formula & space group & case & method & calculated minimum direct energy gap [eV] & experiment \\
\hline
PtSSe & - & 2D sheet & LDA & 1.608 & - \\
WMoS$_{4}$ & P-6m2 & - & LDA & 1.510 & Mo0.5W0.5S2 (alloy, 2H, P63/mmc): smallest direct gap 1.94 eV (80 K, reflectance spectroscopy) \\
B$_{3}$Al$_{2}$Sb$_{5}$ & I-4m2 & biaxial ε$_{∥}$ = -0.5%, (001) plane & LAK & 0.455 & - \\
SiGe & I-4m2 & uniaxial strain ∥ [110]: +2% & GW (G0W0@PBE) & 0.895 & - \\